PET-OMat-S (machine-learned potential) predicts that niobium nickel silicide (NbNi2Si2) (I4/mmm) has a cell volume per atom of 13.0 A^3/atom.
OFR2 gives L12 TiPd3 (biaxial ε_∥ = -1.5%, (111) plane) a cell volume per atom of 14.2 A^3/atom. Experimentally, unstrained TiPd3 (Pm-3m) has a volume of 13.94 Å³/atom (diffraction).
HISS+SOC predicts that the Sr-Ca-Pt-Zn compound SrCaPtZn (F-43m) has a cell volume per atom of 24.9 A^3/atom.
MACE-MPA-0+D3(BJ) (machine-learned potential) gives bismuth sulfide (Bi2S3) (R-3m) a cell volume per atom of 25.8 A^3/atom. Experimentally, Bi2S3 (Pnma) has a volume of 25.36 Å³/atom (diffraction).
PBEsol predicts that indium gallium aluminum nitride (InGaAlN3) (P3m1) (biaxial ε_∥ = -3%, (11-20) plane) has a cell volume per atom of 11.9 A^3/atom.
LAK gives Pb2CaBiBr2Cl (P4/mmm) a cell volume per atom of 36.9 A^3/atom.
HSE06 gives the Y-Ni-Au-Zn compound YNiAuZn (R3m) a cell volume per atom of 18.4 A^3/atom.
LDA predicts that MgCd4Se2Te3 (R3m) (at 2 GPa) has a cell volume per atom of 29.8 A^3/atom.
TM gives TiAl2 (P6/mmm) a cell volume per atom of 15.7 A^3/atom. Experiment gives TiAl2 (Cmmm) a volume of 16.09 Å³/atom (diffraction).
r2SCAN+rVV10 predicts that Sn2Mo2SSe7 (P3m1) has a cell volume per atom of 22.7 A^3/atom.
r2SCAN+D3(BJ) predicts that Li3Sb (Fm-3m) has a cell volume per atom of 16.9 A^3/atom. Experiment gives it a volume of 17.64 Å³/atom (diffraction).
vdW-DF2 gives barium oxide (BaO2) (Immm) a cell volume per atom of 19.6 A^3/atom. Experimentally, BaO2 (I4/mmm) has a volume of 16.52 Å³/atom (diffraction).
HSE06 gives Sr4NiPtCu2P4 (Imm2) (+1% biaxial strain in the (001) plane) a cell volume per atom of 21.1 A^3/atom.
r2SCAN predicts that ordered In0.25Al0.75Sb (I-42m) has a cell volume per atom of 30.8 A^3/atom.
r2SCAN gives CsHSe (R3m) a cell volume per atom of 34.3 A^3/atom.
PBEsol predicts that Ta2SiC (R-3m) has a cell volume per atom of 13.8 A^3/atom.
optPBE-vdW gives magnesium zinc sulfide (MgZn2S3) (P3m1) a cell volume per atom of 21.3 A^3/atom.
BEEF-vdW gives ZrNbCN (P4/mmm) a cell volume per atom of 11.8 A^3/atom.
PBEsol predicts that CuAg2C3N3S3 (Cm) (biaxial ε_∥ = +3.6%, (001) plane) has a cell volume per atom of 20.9 A^3/atom.
r2SCAN predicts that Na2HPS4 (P1) has a cell volume per atom of 22.8 A^3/atom.
GAM gives ordered Mg0.6Zn0.4O (R-3m) (biaxial ε_∥ = +0.8%, (0001) plane) a cell volume per atom of 10.1 A^3/atom.
PBEsol predicts that the Ta-Cr compound Ta5Cr (C2/m) (uniaxially strained by -2% along [001]) has a cell volume per atom of 16.5 A^3/atom.
B3LYP predicts that SrZnO2 (Pnma) (at 8 GPa) has a cell volume per atom of 13.2 A^3/atom. Experiment gives SrZnO2 (Pnma) at ambient pressure a volume of 13.90 Å³/atom (diffraction).
PBEsol predicts that NbNO (C2/m) has a cell volume per atom of 13.4 A^3/atom. When NbNO (P21/c) is measured, the volume is 10.65 Å³/atom (diffraction).
rMS-RPBEl gives LiNbO3-type MgSiO3 (under 3 GPa) a cell volume per atom of 8.5 A^3/atom. As measured, MgSiO3 (Pbca) at ambient pressure has a volume of 10.43 Å³/atom (diffraction).
PET-MAD-S 1.6 (machine-learned potential) gives LiSbF6 (Fm-3m) a cell volume per atom of 14.9 A^3/atom.
r2SCAN gives InAl6N7 (R3m) (-0.5% uniaxial strain along [0001]) a cell volume per atom of 11.1 A^3/atom.
r2SCAN gives CaMgH2N2 (Pnnm) a cell volume per atom of 9.4 A^3/atom.
PET-MAD-S 1.6 (machine-learned potential) gives scandium zinc germanide (Sc3Zn2Ge) (P-3m1) a cell volume per atom of 18.5 A^3/atom.
PBEsol+D3 predicts that Ba2Zn2SiAl (P-6m2) has a cell volume per atom of 26.7 A^3/atom.
PBEsol+D3(BJ) gives gallium bismuth selenide (GaBiSe4) (Cmmm) a cell volume per atom of 25.9 A^3/atom.
PBEsol predicts that the La-Y-Al-In compound LaYAl2In2 (P-3m1) has a cell volume per atom of 23.8 A^3/atom.